r²SCAN run on CaAl4O7 (calcium dialuminate) (space group #62) finished: calculated bandgap energy = 4.69 eV
r²SCAN run on Sc2AgSi2 (space group #127) finished: formation enthalpy = -0.66 eV per atom
r²SCAN run on La2Pt4Cu3 (space group #64), (011) facet finished: surface energy per unit area = 1.32 J/m²
perturbation theory (r2SCAN) run on Sr2BiScO6 (space group #14) finished: ε_∞ (AMSET input) = 4.4
r2SCAN+U run on Mg2Ni3O8 (space group #166) finished: V/N = 10.3 Å³ per atom
r2SCAN+U run on Fe21O23 (space group #1) finished: incompressibility = 161 GPa
the Bethe-Salpeter equation for an X-ray absorption spectrum (on r2SCAN's bands) run on CsAuCl4 (cesium tetrachloroaurate) (space group #15) (remark: at one of Cl's 2 sites) finished: Cl K-edge XANES first-peak cross section (BSE) = 0.19 Mb
r²SCAN run on BaSr2MgSi2O8 (space group #164) finished: incompressibility = 110 GPa
r2SCAN+rVV10 run on Sr4Cu2O7 (space group #14), (101) facet finished: surface energy per unit area = 1.10 J/m²
r²SCAN run on Sc2SnI2 (space group #166) finished: D_calc = 4.81 g/cm^3, energy above the lowest-energy combination of other phases = 17 meV atom⁻¹, cohesion energy = 3.87 eV per atom
Ziman's formula (on r2SCAN's electron-phonon coupling, with PBEsol's spin-orbit correction) run on Ti2PbSi3 (space group #59) finished: r2SCAN phonon-limited temperature coefficient of resistivity α at 300 K with any correction for spin-orbit coupling = 0.388 % per K
HSE06 run on Ca2Zr7O16 (space group #148) finished: phonon thermal conductivity along a at 300 K from the BTE with HSE06 force constants = 4.68 W m-1 K-1, b-axis lattice thermal conductivity at 300 K (HSE06, phonon BTE) = 4.68 W m-1 K-1, lattice part of the thermal conductivity parallel to c at 300 K (Boltzmann transport theory, HSE06 hybrid DFT) = 4.49 W m-1 K-1, thermal-conductivity-weighted median phonon mean free path at 300 K from HSE06 BTE calculations = 30.2 nm, directionally averaged lattice thermal conductivity κ_L of the isotopically pure crystal at 300 K from the HSE06 phonon BTE = 4.63 W m-1 K-1, four-phonon scattering fraction for heat-carrying phonons at 300 K (BTE, HSE06) = 5.5 %
r²SCAN run on CuIn3Se5 (space group #1) finished: shear modulus = 18 GPa, modulus of elasticity in tension = 46 GPa
r²SCAN run on Sr2Rh7P6 (space group #113) finished: D_calc = 7.08 g/cm^3, energy above the lowest-energy combination of other phases = 7 meV atom⁻¹, cohesion energy = 5.13 eV per atom, N(E_F) = 0.47 per eV per atom
r²SCAN run on NbMn2Ni9 (space group #123) finished: formation enthalpy = -0.19 eV per atom
Boltzmann equation in r2SCAN, with Hg's mass set to 112.4 run on ordered Mg0.75Hg0.25S (space group #31), temperature: 300, mass of: Hg, mass: 112.4 finished: coherence fraction κ_C/(κ_P + κ_C) at 300 K from r2SCAN BTE calculations with one element's mass modified = 4.78 %, Γ_4ph/Γ_total of heat-carrying phonons at 300 K (r2SCAN, BTE, mass of one element changed) = 18.4 %, phonon MFP at 50% κ_L accumulation at 300 K from the r2SCAN BTE with the atomic mass of one element modified = 64.8 nm, r2SCAN phonon thermal conductivity in the a direction at 300 K from Boltzmann transport theory with one element's mass artificially altered = 4.77 W m-1 K-1, κ_l,b (300 K, BTE, r2SCAN, mass substitution on one element) = 3.79 W m-1 K-1, κ_ph ∥ c (300 K, phonon BTE, DFT-r2SCAN, modified mass for one element) = 4.71 W m-1 K-1
r²SCAN run on B4C (boron carbide) (space group #8) finished: average electron effective mass = 0.68 mₑ
r²SCAN run on CsYZnTe3 (space group #63) finished: electron-phonon coupling strength calculated with r2SCAN at a hole concentration of 0.1 per atom = 0.30, r2SCAN ω_ln for hole doping of 0.1 per atom = 5.9 meV, r2SCAN-based critical temperature for superconductivity in anisotropic theory under p-type doping of 0.1 holes per atom = 0.0 K, r2SCAN-calculated critical temperature for superconductivity at a hole doping level of 0.1 per atom = 0.0 K
r2SCAN, of the electrons alone, at long wavelengths run on pyrochlore bismuth stannate (space group #227) finished: birefringence Δn = 0.000, refractive index = 2.321
G0W0@r2SCAN run on KHf4Se8 (space group #166) finished: band narrowing at E_F from r2SCAN to G0W0 = -3 %, G0W0 occupied bandwidth (r2SCAN starting point) = 0.31 eV, Fermi-level renormalisation factor Z from single-shot GW on r²SCAN = 0.614
r²SCAN run on NdScGe (space group #139) finished: D_calc = 5.84 g/cm^3, energy above the lowest-energy combination of other phases = -47 meV atom⁻¹, N(E_F) = 0.49 per eV per atom
r2SCAN+U run on CoMnV4O12 (space group #5) finished: shear modulus = 30 GPa, modulus of elasticity in tension = 78 GPa
r²SCAN run on RbY3S4 (space group P63/mmc) finished: incompressibility = 65 GPa
r²SCAN run on tetragonal barium peroxide finished: V/N = 16.6 Å³ per atom; vs experiment: volume 16.52 Å³/atom (diffraction)
r2SCAN+U run on SrCuZnF7 (space group P21/c) finished: maximum local magnetic moment = 1.21 μ_B, magnetisation μ_0M = 0.00 T, energy of the lowest non-ferromagnetic order relative to the ferromagnetic state = -2 meV per magnetic atom
r2SCAN+rVV10 run on ZrSn2Se4 (space group #55), (210) facet finished: surface energy per unit area = 0.21 J/m²
Boltzmann equation in r2SCAN run on ZnBeO2 (space group I-42d) finished: proportion of κ_L due to wave-like phonon tunnelling at 300 K (Boltzmann equation, r2SCAN) = 1.14 %, max/min LTC anisotropy at 300 K (DFT-r2SCAN + BTE) = 1.20, smallest eigenvalue of the κ_L tensor at 300 K (r2SCAN-BTE) = 23.42 W m-1 K-1, average relative linewidth ⟨Γ/ω⟩ at 300 K from the r2SCAN phonon Boltzmann equation = 0.89 %, BTE-calculated mean phonon thermal conductivity κ_ph at 300 K using the r²SCAN functional = 26.53 W m-1 K-1, r²SCAN κ_l,avg at T = 300 K and grain size d = 20 nm = 5.76 W m-1 K-1
r²SCAN run on Dy2O2S (dysprosium oxysulfide) (space group #164) finished: ion-clamped dielectric constant (r²SCAN) = 4.78
an optimally tuned hybrid with spin-orbit coupling run on Sr6GaN5 (space group #193) finished: calculated bandgap energy = 1.34 eV
r²SCAN run on CaAg10Al2 (space group #69) finished: ρ(300 K) for 8 nm × 8 nm wire (r2SCAN, SOC-corrected where applicable) = 24.6 μΩ·cm, electron Drude lifetime τ_D at T = 300 K from r2SCAN, with spin–orbit correction if any = 15.9 fs, phonon-limited resistivity at 77 K from the Ziman formula (r2SCAN, including any spin-orbit correction) = 2.05 μΩ·cm, Drude plasma frequency from r2SCAN, SOC-corrected where applicable = 5.38 eV, r2SCAN phonon-limited temperature coefficient of resistivity α at 300 K with any correction for spin-orbit coupling = 0.352 % per K, maximum-to-minimum directional resistivity ratio from r2SCAN with any spin-orbit coupling correction = 1.15
r²SCAN run on SrLa2O4 (space group #64), (111) facet (remark: perhaps lowered by a distortion) finished: surface energy per unit area = 0.60 J/m²
HSE06 with spin-orbit coupling where it matters, averaged at 300 K, over all directions run on AlSiP (space group #160) finished: HSE06 mean hole effective mass m_h* = 0.62 mₑ